| crystal | space group | case | theory | remark | computed Eg [eV] | measured |
|---|---|---|---|---|---|---|
| rhombohedral ordered Cd0.5Zn0.5S | R3m, no. 160 | (11-20) surface, 9.8 Å thick film | GGA-PBEsol | - | 1.9 | - |
| Sr2AgO4 | I4/mmm | - | AM05 | - | 0.0 | - |
| CdHg2Zn3Se3Te3 | P31m | - | revPBE | - | 0.0 | - |
| HfS2 | P63mc | - | HSE | - | 1.7 | HfS2 (1T, CdI2-type, P-3m1): band gap 1.99 eV (300 K, optical absorption) |
| CsCl-type RuSi | - | (110) surface, 8.2 Å thick film | optB88-vdW | - | 0.0 | bulk RuSi (P213): band gap 0.31 eV (activated resistivity) |
| monoclinic ordered PtS0.5Se1.5 | Cm, no. 8 | - | GGA-PBEsol | - | 0.0 | - |
| Ir1 Pt1 | - | (010) thin film, ca. 8 Å thick, outermost iridium exchanged for cobalt | GGA-PBEsol | - | 0.0 | - |
| SnGe3 | R3m | (11-20) surface, 8.5 Å film, hydrogen-capped | GGA-PBE | - | 0.7 | - |
| trigonal In3 N1 P1 Sb1 | P3m1, no. 156 | (11-20) surface, 4.0 Å thick film | WC | - | 1.5 | - |
| hexagonal Al1 O6 Sc1 Y2 | P-6m2, no. 187 | - | HSE03 | - | 4.6 | - |
| CdZnSeTe | P3m1 | - | HSEsol | - | 0.7 | - |
| monoclinic ordered NaCl0.6I0.4 | C2/m, no. 12 | (100) surface, 6.1 Å thick film | GGA-PBE | - | 3.2 | - |
| trigonal Al1 As1 Ga1 Sb1 | P3m1, no. 156 | - | HSE | - | 1.1 | - |
| orthorhombic Ge2 Si4 W3 | Fmm2, no. 42 | (100) surface, 9.2 Å thick film | r²SCAN | - | 0.0 | - |
| rhombohedral LiNbO3 | R3c, no. 161 | - | HSE06@PBE | - | 5.5 | optical gap 3.8 eV (optical absorption) |
| hexagonal ordered Si0.5Ge0.5 | P63mc, no. 186 | - | HSEsol | - | 1.0 | Si0.5Ge0.5 (alloy, amorphous): optical gap 1.43 eV (film, hydrogenated a-Si,Ge:H, about 50 at.% Ge, magnetron sputtered, Tauc plot) |
| GeSi5 | P3m1 | (11-20) surface, 3.9 Å film, hydrogen-capped | HSE06@PBE | - | 2.8 | - |
| trigonal Hg2 Mg1 S3 | P3m1, no. 156 | (11-20) surface, 6.2 Å thick film | HSE06@PBE | - | 2.3 | - |
| SbTaSe4 | - | sheet | HSEsol | doubtful: the step to a band edge, which was taken from another method's bands, may not hold here | 0.0 | - |
| monoclinic ordered PbS0.8Te0.2 | C2/m, no. 12 | - | HSE | - | 1.0 | - |
| zinc-blende AlP | - | (110) surface, 3.9 Å thick film | HSE06@PBE | - | 3.1 | bulk AlP (zincblende, F-43m): band gap 2.52 eV (300 K, indirect) |
| triclinic Nb1 Se7 Ta1 Te1 | P1, no. 1 | - | GGA-PBE | - | 0.0 | - |
| trigonal Al1 Ga9 In2 N12 | P31m, no. 157 | - | SCAN | - | 1.8 | - |
| rhombohedral Al1 As1 In1 P1 | R3m, no. 160 | (11-20) surface, 8.2 Å thick film | RPBE+D3 | - | 1.4 | - |